DFT results

- LuAuGe (P63mc): rev-vdW-DF2 V/N 20 Å³ per atom [observed: volume = 19.68 Å³/atom (diffraction)]
- TiZrCl₂F₂ (P3̄m1, No. 164), 2 + 2 superlattice: DFT (LDA) (remark: doubtful) net magnetic moment μ 0.2 Bohr magnetons per atom
- cubic gallium mononitride: DFT-PBE V/N 12 Å³ per atom [observed: GaN (P63mc): volume = 11.52 Å³/atom (diffraction)]
- Ta2Zr2Si3Ge (Pm): LDA+SOC mean density of states in a window of roughly ±0.4 eV centred on EF 0.473 states/eV per atom